DFT results

[DFT-PBEsol] Ti5Al3C in P63/mcm: K_0 = 119 GPa
[r2SCAN+rVV10] α-Mg3Bi2 (01-12): surface energy σ = 0.51 J/m2
[DFT (r2SCAN)] Dy3CrO6 in R-3 (remark: with a line 92% as strong at 450 cm⁻¹): wavenumber of the strongest IR band = 360 cm⁻¹
[Boltzmann equation in r2SCAN, with O's mass set to 64] HfSnO4 in P2/c, temperature: 300, mass of: O, mass: 64.0: directionally averaged κ_L at 300 K from the r2SCAN phonon BTE with one element's mass altered = 9.40 W/m·K, lattice thermal conductivity along the most conductive direction at 300 K (BTE, r2SCAN, atomic mass of one element changed) = 10.35 W/m·K, lattice thermal conductivity along the least conductive direction at 300 K (BTE, r2SCAN, one element's atomic mass modified) = 8.48 W/m·K, lattice thermal conductivity anisotropy κ_max/κ_min at 300 K with one element's mass changed (BTE, r2SCAN) = 1.22, isotopically pure average lattice thermal conductivity at 300 K (r2SCAN, BTE, one element's mass changed) = 9.45 W/m·K, mean phonon Γ/ω at 300 K (r2SCAN BTE, atomic mass of one species altered) = 0.98 %
[DFT (r2SCAN)] Zn2SiO4 in Pbca: atomic volume = 11.5 Å³ per atom; vs experiment: Zn2SiO4 (R-3): volume = 12.46 Å³/atom (diffraction)
[DFT-PBEsol] CoPbGe in F-43m: ΔH_f = 0.19 eV atom⁻¹
[anisotropic Eliashberg theory in r2SCAN] Pd6Ag2S in Fm-3m: r2SCAN superconducting critical temperature from the anisotropic Eliashberg equations with any spin–orbit coupling (SOC) correction applied = 0.0 K
[DFT (r2SCAN)] Ti3Ni4Al2 in P-3m1: shear modulus = 57 GPa, Young's modulus E = 154 GPa
[DFT (r2SCAN)] TbFe6Ge6 in Immm: theoretical density = 8.32 g/cm^3, decomposition energy (negative if stable) = 3 meV atom⁻¹, DOS at the Fermi level = 0.38 per eV per atom
[DFT (r2SCAN)] MnFeB3 (151) in Cmcm: surface energy σ = 2.10 J/m2
[DFT (r2SCAN)] SrCu5P3 in Cmcm: theoretical density = 6.10 g/cm^3, decomposition energy (negative if stable) = -4 meV atom⁻¹, crystal binding energy relative to isolated atoms = 3.91 eV atom⁻¹, DOS at the Fermi level = 0.35 per eV per atom
[DFT (r2SCAN)] KNi4P2 in Cmmm: net magnetization = 0.00 μB per atom
[DFT (r2SCAN)] Ca4Al2Si2O11 in C2: atomic volume = 10.8 Å³ per atom
[hybrid DFT (HSE06)] BaSrTa2O7 in Immm: HSE06 lattice thermal conductivity in the a direction at 300 K from the phonon BTE = 5.65 W/m·K, BTE-calculated LTC along the b axis at 300 K using HSE06 = 4.52 W/m·K, lattice part of the thermal conductivity parallel to c at 300 K (Boltzmann transport theory, HSE06 hybrid DFT) = 1.83 W/m·K, phonon mean free path at 50% cumulative lattice thermal conductivity at 300 K (BTE, HSE06) = 10.8 nm, average isotopically pure lattice thermal conductivity at 300 K (BTE, HSE06) = 4.01 W/m·K, Γ_4ph/Γ_total of heat-carrying modes (300 K, BTE, HSE06) = 8.1 %
[hybrid DFT (HSE06)] RbCu2TaS4 in Ama2: ΔH_f = -1.01 eV atom⁻¹
[r2SCAN0] Sr4CaO5 in C2/m: computed VBM–CBM gap = 5.92 eV
[r2SCAN+U] double perovskite Sr2NiUO6: theoretical density = 6.92 g/cm^3, decomposition energy (negative if stable) = 21 meV atom⁻¹
[r2SCAN, for the best-conducting or the mean polarisation] Ti2SbP in P63/mmc (remark: above a zero of ε1 at 0.32 eV that is too damped to count): lowest plasmon excitation energy (polarization-averaged or polarized along the best-conducting direction) = 18.82 eV
[DFT (r2SCAN)] Ca2HoZn3 in P4/mmm, spin-orbit: if heavy: r2SCAN electron-phonon resistivity at 300 K in the lowest-resistivity direction, including any SOC correction = 24.78 μΩ·cm, resistivity anisotropy ρ_max/ρ_min (r2SCAN, with any spin-orbit correction) = 1.22, r2SCAN Ziman electron-phonon resistivity at 77 K, SOC-corrected where applicable = 5.41 μΩ·cm, temperature coefficient of the phonon-limited resistivity at 300 K (r2SCAN, with any spin-orbit correction) = 0.346 % per K, electron transport relaxation time τ_tr at 300 K (Drude model, r2SCAN, incl. any SOC correction) = 7.9 fs, unscreened plasma frequency (r2SCAN, spin-orbit corrected where applicable) = 4.84 eV
[DFT (r2SCAN)] Sc3TiN4 in Pm-3m: minimum ħω_p over polarizations = 4.42 eV, E_p,mid/E_p,max of the three principal plasma energies = 1, integrated solar absorptance A_sol of an optically flat surface = 61 %, daylight transmittance at a film thickness of 10 nm = 79 %, Q_LSP (−ε′/ε″) at 633 nm = 0.00, 633 nm reflectivity = 13 %
[r2SCANh, of the electrons alone, at long wavelengths] AgZn2InTe4 in I-42m: double refraction = 0.019, refraction index = 2.825
[DFT (r2SCAN)] Li3Mg4Zn2 in P-3m1: ΔH_f = -0.13 eV atom⁻¹
[DFT (r2SCAN)] Ca2AlNbO6 (111) in P21/c: surface energy σ = 1.51 J/m2
[Meep, on r2SCAN] NiTaO4 in I41md, gap: own, wavelength: 193, period: 100, width: 30, height: 150: ER of the wire-grid polarizer (WGP) at 193 nm = 15.6 dB, 193 nm transmittance as a wire-grid polarizer = 26 %